Calculated properties

Q: What does LAK give for NbPd2 (space group Immm, #71) (remark: doubtful: it includes the strain energy of another functional's geometry)?
A: The formation energy per atom is -0.3 eV per atom.

Q: What does optB86b-vdW give for V2Au (space group C2/m) (-2.4% uniaxial strain along [001])?
A: The computed bandgap is 0.0 eV.

Task: estimate the DFT (r2SCAN) result for FeMn4 (space group I4/m) (at 8 GPa).
Answer: electronic density of states near the Fermi level (within about 0.4 eV) 0.847 states/eV per atom, max. Γ phonon freq. (computed cell) 313.1 1/cm and highest spin moment of any atom 3.218 μ_B

Q: What does DFT (r2SCAN) give for Sc2CoAg (space group P4/mmm, #123) (at 6 GPa)?
A: The lattice parameter a is 3.151 Å, the lattice constant c is 6.761 Å, the theoretical density is 6.352 g/cm3, the mean nearest-neighbour distance is 2.742 Å, the shortest Co–neighbor distance in the first coordination shell is 2.683 Å and the first-shell Co bond distance (max.) is 2.683 Å.

Task: estimate the PET-OMat-S (machine-learned potential) result for ordered Ta4Al0.5Ga0.5Ge (space group P422, #89).
Answer: bulk modulus B_0 190 GPa

Task: estimate the DFT (PBEsol) result for SnTiO3 (space group P21/m, #11) (remark: without LO-TO splitting).
Answer: highest phonon wavenumber at q = 0 (without LO–TO splitting) 768 1/cm
Experimentally, SnTiO3 (R-3) has a highest zone-centre phonon of 706 cm⁻¹ (powder, 300 K, Raman).

Q: What does Tersoff (force field) give for SiO2 (space group C2) (+1.5% uniaxial strain along [100])?
A: The V/N is 19 Å3/atom.
Experimentally, unstrained SiO2 (P3221) has a volume of 12.55 Å³/atom (diffraction).

Task: estimate the DFT (PBEsol) result for SrMg2InSn (space group I4mm).
Answer: c33 88.09 GPa, c44 31.41 GPa, Drude ħω_p (rms average over x, y and z) 4.067 eV, in-plane Drude plasma frequency 4.566 eV, Drude plasma energy ħω_p along the c axis 2.816 eV and orientation-averaged ρλ product 24.82 10⁻¹⁶ Ω m²

Q: What does PBEsol+D3 give for InS (indium monosulfide) (space group R-3m, #166) (applied [11-20]–[0001] shear of +4.5%)?
A: The strain energy E_s is 2.086 meV atom⁻¹ and the shear component of the stress tensor is 0.591 GPa.

Q: What does DFT (r2SCAN) give for ordered BeS0.5Se0.5 (space group P-4m2, #115) (-1% (100) biaxial strain) (remark: without LO-TO splitting)?
A: The highest phonon wavenumber at q = 0 (without LO–TO splitting) is 639 1/cm.

Q: What does DFT (r2SCAN) give for Mg4RhAu (space group P4/mmm, #123)?
A: The V/N is 18 Å3/atom.

Q: What does PET-OMat-S (machine-learned potential) give for CoPdNi4 (space group Cmmm, #65) (+2.25% (001) biaxial strain) (remark: without LO-TO splitting)?
A: The highest phonon wavenumber at q = 0 (without LO–TO splitting) is 255 1/cm.